* L12 Fe3Ga in Pm-3m: TM DOS near E_F (about ±0.4 eV) 0.570 states/eV per atom, electron spin polarization in an energy window around E_F -29.89 %, max. atomic spin moment m_s 2.385 Bohr magnetons [experimental value: Fe3Ga (Fm-3m): ordered moment = 1.7 μB (for Fe)]
* tetragonal AuCu2SiS4 in I-42m, (100) facet, 13.4 Å film: r²SCAN+SOC (remark: doubtful: it includes the strain energy of another functional's geometry) surface energy per unit area 0.51 J/m^2
* monoclinic intermetallic PdCu4 in C2/m: PET-OMat-S (machine-learned potential) formation enthalpy -0.08 eV/atom
* monoclinic cadmium zinc telluride (Cd5ZnTe6) in Pm: HSE06 hybrid DFT theoretical width of the largest electronic gap close to E_F 1.567 eV, theoretical ε(lowest unoccupied) − ε(highest occupied) 1.567 eV
* monoclinic iron arsenide (FeAs4) in C2/m: r2SCAN meta-GGA cell length a 10.29 angstrom, b-axis lattice constant 3.752 angstrom, lattice parameter c 4.956 angstrom
* cubic intermetallic YPdZn4 in F-43m, zirconium substituting for yttrium, 1 in 4: DFT (PBEsol) ΔE_sub 0.72 eV
* tetragonal In2Au4SbBi in I4/mmm, neutral gold on the antimony site, 32-atom cell: DFT (PBEsol) (remark: doubtful: it relaxed to a cell whose proportions differ from the given one's by over 8%) DOS near E_F (about ±0.4 eV) 0.414 states/eV per atom
* tetragonal intermetallic HfRh2Al5 in I4/mmm, (100) facet, 10.1 Å film: r²SCAN+SOC (remark: doubtful: it includes the strain energy of another functional's geometry) surface energy per unit area 2.01 J/m^2
* tetragonal rubidium chromium fluoride (Rb2CrF5) in P4/mmm, neutral vacancy on the chromium sublattice, 32-atom cell, from the pure elements: r2SCAN meta-GGA formation enthalpy 11.03 eV
* monoclinic calcium manganese fluoride (CaMnF5) in C2/c, bismuth substituting for calcium, 1 in 4: DFT (PBEsol) (remark: not the ground state) total magnetic moment per cell 17 Bohr magnetons, max. atomic spin moment m_s 3.575 Bohr magnetons
* Ti3GeO8 in P2, neutral Ti vacancy (site 1 of 3), 24-atom cell, from the pure elements: r2SCAN meta-GGA formation enthalpy 16.02 eV
* SrFeO6I in P312, (11-20) surface, 7.8 Å film: HSE06 hybrid DFT (remark: not the ground state) EA 5.47 eV
* monoclinic yttrium cobalt telluride (Y3CoTe) in P21/m, (110) facet, 10.4 Å film: SG4 DOS near E_F (about ±0.2 eV) 0.954 states/eV per atom
* rhombohedral InAl6P4As3 in R3m, germanium substituting for phosphorus (site 3 of 4), 1 in 12: revTPSS theoretical width of the largest electronic gap close to E_F 1.098 eV, theoretical ε(lowest unoccupied) − ε(highest occupied) 0.000 eV
* triclinic lead bismuth sulfide (Pb3Bi2S6) in P-1, neutral vacancy on the sulfur sublattice (site 7 of 7), 44-atom cell, from the pure elements: AM05 (remark: doubtful: it includes the strain energy of another functional's geometry) formation enthalpy 1.85 eV
* Bi3TeS3 in Cm: r²SCAN+D3(BJ) DOS near E_F (about ±0.4 eV) 0.301 states/eV per atom
* Sc5GeSe3S2 in Cm: DFT-LDA (remark: doubtful: it includes the strain energy of another functional's geometry) alloy formation enthalpy from the C2/m parent compounds Sc5GeSe5 and Sc5GeS5 6.117 meV per atom
* chalcopyrite copper aluminum disulfide in I-42d, iridium substituting for aluminum, 1 in 8: r2SCAN meta-GGA total magnetic moment per cell 2 Bohr magnetons, max. atomic spin moment m_s 0.943 Bohr magnetons
* rhombohedral scandium hafnium nitride (Sc5Hf3N8) in R-3m, sulfur substituting for nitrogen (next to 3 Hf and 3 Sc), 1 in 16: r2SCAN meta-GGA DOS near E_F (about ±0.4 eV) 0.223 states/eV per atom
* tetragonal intermetallic Ti2FeIn in P4/mmm, (110) facet, 4.1 Å film: r2SCAN meta-GGA DOS near E_F (about ±0.2 eV) 0.949 states/eV per atom
* tetragonal Tl2CdGeS4 in I-42m: HSE06 hybrid DFT theoretical smallest direct gap 1.643 eV
* Ag2CdGeS2Se2 in Fmm2: r2SCAN meta-GGA V/N 24.7 Å3/atom
* monoclinic rubidium sodium magnesium oxide (RbNaMgO2) in C2/c: r2SCAN meta-GGA theoretical smallest direct gap 3.446 eV
* tetragonal intermetallic Nb2Pt9Au in P4/mmm, neutral gold on the niobium site, 24-atom cell: HSE06 hybrid DFT DOS near E_F (about ±0.4 eV) 0.603 states/eV per atom